According to vdW-DF2, Cs2TlBr3 (Immm) has a B0 of 17 GPa.
According to r²SCAN, IrRuRh4Ni2Al8 (Imm2) has an E_form of -0.98 eV per atom.
According to SevenNet-l3i5 (machine-learned potential), YIn2As3 (I4/mmm) has a B0 of 59 GPa.
At the LDA level, ScAgAlSn (Pmmm) shows an atomic volume of 18.3 A^3/atom.
According to HSE, CuAgBiF8 (Cm) (-0.75% uniaxial strain along [100]) has a maximum site-projected spin moment of 0.810 μB.
According to r²SCAN, cubic potassium tantalum oxide (+1% biaxial strain in the (110) plane, other dimensions held) (remark: doubtful) has a hole effective mass mh* harmonically averaged over directions of 1.496 m_e.
According to r²SCAN, InGaAl2N3P (Cm) has an atomic volume of 13.9 A^3/atom.
According to r²SCAN, In3Al2As4Sb (R3m) (on the lattice of In3Al2P4Sb) has an average nearest-neighbor distance of 2.511 Å and an average of the 4 shortest interatomic distances from the As site of 2.537 Å.
According to LDA, ZnZr4In5 (P4/mmm) (remark: doubtful: it includes the strain energy of another functional's geometry) has an E_form of -0.26 eV per atom.
At the GGA-PBEsol level, BeMg3SeTe3 (Amm2) shows a vt (polycrystal) of 1.996 km s⁻¹ and a θD from the mean sound velocity of 218.3 K.
According to r²SCAN, wurtzite ZnO (P63mc) has a hole effective mass mh* harmonically averaged over directions of 0.566 m_e. Experiment gives it a hole mass of 0.59 m_e (wurtzite).
At the r²SCAN level, Ba2LaRuO6 (R-3) shows a maximum site-projected spin moment of 2.099 μB. When Ba2LaRuO6 (P-1) is measured, the ordered moment is 1.96 μB (powder, for Ru, neutron diffraction).